Calculated properties

Pb2Ge2Se3Te3 [Cm] (+3% biaxial strain in the (001) plane) was studied in rVV10, where its V/N equals 30.0 Å³/atom. half-Heusler ThPtSn was studied in PET-OMat-S (machine-learned potential), where its polycrystalline longitudinal elastic wave velocity v_l equals 3.820 km/s, its S-wave velocity of the polycrystalline material equals 1.923 km/s and its Debye temperature Θ_D from the average sound velocity equals 215.7 K. ZrN [Fm-3m] (on the lattice of TiN) was studied in WC, where its DOS near E_F (about ±0.2 eV) equals 0.256 states/eV per atom and its avg. Fermi velocity v_F equals 12.30 10⁵ m/s. Within DFT (PBE), SrCaZrPtO6 [Pmmm] (remark: doubtful) is found to have a DOS near E_F (about ±0.2 eV) of 0.230 states/eV per atom. Pd2AgSn2 [P3m1] was studied in DFT (PBE), where its heat of formation equals -0.33 eV atom⁻¹. Within DFT (PBEsol), YGa2N3 [Cm] is found to have a V/N of 13.4 Å³/atom. Within DFT (PBE), WSO6 [P4/mmm] is found to have a theoretical density of 5.215 g/cm3, a mean NN distance of 1.783 angstrom, a lattice parameter along the a axis of 3.739 angstrom, a c lattice constant of 7.104 angstrom and an average S-site bond length (6 nearest neighbors) of 1.793 angstrom. FeSi-type RuSi was studied in DFT-LDA, where its incompressibility equals 236 GPa. BiRuLa2O6 [R3] (at 10 GPa) was studied in vdW-DF-C09, where its total magnetic moment per atom equals 0.10 μB/atom. Heusler LaCu2In (-4.5% uniaxial strain along [111], other dimensions held) was studied in PET-OMat-S (machine-learned potential), where its strain energy equals 15.14 meV per atom and its stress along the uniaxial loading direction (positive for tension) equals -5.984 GPa. Within DFT (PBEsol), NbN [Fm-3m] (on the lattice of ZrN) is found to have a DOS near E_F (about ±0.2 eV) of 0.573 states/eV per atom, a shear modulus (VRH average) of 92.41 GPa, a Young's modulus (Voigt–Reuss–Hill average) of 238.6 GPa, an elastic stiffness c11 of 379.2 GPa, an elastic stiffness c12 of 96.05 GPa and an elastic stiffness c44 of 68.98 GPa. Measurements on unstrained NbN (Fm-3m) find a shear modulus of 165 GPa (Voigt average of elastic constants measured by neutron scattering), a C11 of 608 GPa (295 K, neutron scattering), a C12 of 134 GPa (295 K, neutron scattering) and a C44 of 117 GPa (295 K, neutron scattering). Measurements on unstrained NbN (cubic, Fm-3m) find a Young's modulus of 360 GPa (298 K). rock-salt LaSb [Fm-3m] (-2% biaxial strain in the (001) plane) was studied in PET-OMat-S (machine-learned potential), where its wavenumber of the lowest-lying optical phonon at the Brillouin zone centre (negative if imaginary) equals 99.01 cm-1. RbGaO2 [Fd-3m] (-2% biaxial strain in the (001) plane) was studied in DFT (PBEsol), where its V/N equals 18.1 Å³/atom. Ga4As3P [P-43m] was studied in r2SCAN meta-GGA, where its incompressibility equals 76 GPa. Within PBE+U, Pb2FeTaO6 [Fm-3m] is found to have a maximum atom-resolved spin moment of 4.320 μB. As measured, Pb2FeTaO6 (alloy, R3m) has an ordered moment of 3.08 μB (for Fe, 10 K, neutron powder diffraction). Within DFT-LDA, ScGe2InTe5 [P3m1] is found to have a V/N of 26.9 Å³/atom. WFeB [Fmmm] was studied in DFT (PBE), where its calculated band-gap energy equals 0.00 eV. Hf3NbC2N2 [Cm] was studied in PET-MAD-S 1.6 (machine-learned potential), where its wavenumber of the lowest-lying optical phonon at the Brillouin zone centre (negative if imaginary) equals 118.0 cm-1. HfZr4O10 [I4/m] (+1.5% biaxial strain in the (100) plane) was studied in SevenNet-l3i5 (machine-learned potential), where its wavenumber of the lowest-lying optical phonon at the Brillouin zone centre (negative if imaginary) equals 38.00 cm-1. CdHg2Te3 [C2] (+0.75% uniaxial strain along [100]) was studied in PBE+D4, where its effective mass of electrons equals 0.35 mₑ. Within MS2, CoCu3 [Cmmm] (+3% biaxial strain in the (001) plane) (remark: doubtful: the average over energy may be far from the value at the Fermi level itself, and can even change the other way) is found to have a DOS near E_F (about ±0.2 eV) of 0.374 states/eV per atom and a spin polarization P close to the Fermi level of -15.21 %. Ir2Cu [I4/mcm] was studied in PET-OMat-S (machine-learned potential), where its incompressibility equals 243 GPa. MgSiP2 [Pna21] was studied in DFT (PBE), where its V/N equals 21.5 Å³/atom. As measured, MgSiP2 (I-42d) has a volume of 20.65 Å³/atom (diffraction). NiZn3 [Pm-3m] was studied in PET-OMat-S (machine-learned potential), where its shear modulus (VRH average) equals 33.82 GPa, its Young's modulus (Voigt–Reuss–Hill average) equals 92.10 GPa, its elastic stiffness c11 equals 127.2 GPa, its elastic stiffness c12 equals 103.0 GPa, its elastic stiffness c44 equals 65.26 GPa and its VRH Poisson's ratio equals 0.362. Within DFT (PBE), Er2HoMn11C4 [Cmmm] is found to have a lattice parameter along the a axis of 5.162 angstrom, a length of lattice vector b of 8.863 angstrom and a c lattice constant of 9.591 angstrom. pyrite-type ZnSe2 [Pa-3] was studied in PBE+D3(BJ), where its heat of formation equals -0.34 eV atom⁻¹. Within DFT (PBEsol), ZrGe2Si3N8 [C2] is found to have an effective mass of electrons of 0.45 mₑ. PdHfO3 [R-3] (on the lattice of NiHfO3) was studied in r2SCAN meta-GGA, where its DOS near E_F (about ±0.2 eV) equals 0.915 states/eV per atom. Within DFT-LDA, a sheet of VNI (on the lattice of TaNI) is found to have a calculated band-gap energy of 0.00 eV. Within WC, MnFeAs [P-62m] (+2% biaxial strain in the (0001) plane) is found to have a DOS near E_F (about ±0.2 eV) of 0.599 states/eV per atom, a spin polarization P close to the Fermi level of -59.91 % and a maximum atom-resolved spin moment of 2.844 μB. When unstrained MnFeAs (tetragonal, P4/nmm) is measured, the ordered moment is 3.6 μB (for Mn, 290 K). Ni2GeSi [Pmc2_1] (+0.5% biaxial strain in the (010) plane) was studied in PET-MAD-S 1.6 (machine-learned potential), where its V/N equals 12.7 Å³/atom. Within HSEsol, β-Li3PO4 [Pmn21] is found to have a calculated band-gap energy of 7.86 eV. Experiment gives Li3PO4 (γ, Pnma) a band gap of 8.0 eV (single crystal).